Calculated properties

ordered CdS₀.₂₅Se₀.₂₅Te₀.₅ [R3m, rhombohedral], (0001) in-plane biaxial strain of +1%
functional: LDA
total energy per atom referenced to zero strain: 1.534 meV atom⁻¹
average of the two in-plane principal stresses (tension taken as positive): 0.831 GPa

AgB [I4/mmm, tetragonal]
functional: LDA (VWN)
electronic density of states near the Fermi level (within about 0.2 eV): 0.277 states/eV per atom
⟨vF⟩: 8.379 10⁵ m/s

ordered Sn₀.₁₂₅Ge₀.₈₇₅ [P-4m2, tetragonal]
functional: HSE12
lowest zone-centre optic mode frequency (negative when imaginary): 60.72 cm⁻¹

SrSi₂ [P6₃/mmc, hexagonal]
functional: r²SCAN
formation energy from the elements: -0.39 eV/atom
observed: SrSi2 (I41/amd): formation enthalpy = -120.9 kJ/mol (298 K, Knudsen effusion mass spectrometry and weight loss)

Zr₃TaN [Pm-3m, cubic], lattice fixed to that of Ti₃TaN
functional: r²SCAN
mean nearest-neighbour distance: 2.254 Å
average of the 2 shortest interatomic distances from the Zr site: 2.081 Å

CaMgSe2 [R3m]
functional: HSE12s
theoretical direct gap Eg,dir: 3.438 eV

ordered HfTa₀.₅Nb₀.₅C₂ [I4/mmm, tetragonal]
functional: PBEsol+DMFT
maximum long-time d-shell magnetic moment in the paramagnetic phase: 0.078 Bohr magnetons
largest instantaneous d-shell moment m_inst: 1.650 Bohr magnetons
quasiparticle mass enhancement: 1.024

Ni5Ge [P-1]
functional: HSE06
theoretical band gap: 0.00 eV

Rb2AuBr [Fm-3m]
functional: vdW-DF-cx
remark: without LO-TO splitting
highest optical phonon frequency at Γ: 90 cm⁻¹

1T-NbS₂
functional: GFN1-xTB (tight binding)
remark: doubtful: it relaxed to a cell whose proportions differ from the given one's by over 8%
electronic density of states near the Fermi level (within about 0.4 eV): 0.942 states/eV per atom
highest zone-center phonon frequency of the computed cell: 354.9 cm⁻¹

MgCdZn5O7 [R3m]
functional: MACE-MPA-0 (machine-learned potential)
remark: without LO-TO splitting
highest optical phonon frequency at Γ: 578 cm⁻¹

delafossite PtCoO₂, under 10 GPa pressure
functional: r²SCAN
average volume per atom: 9.9 Å3/atom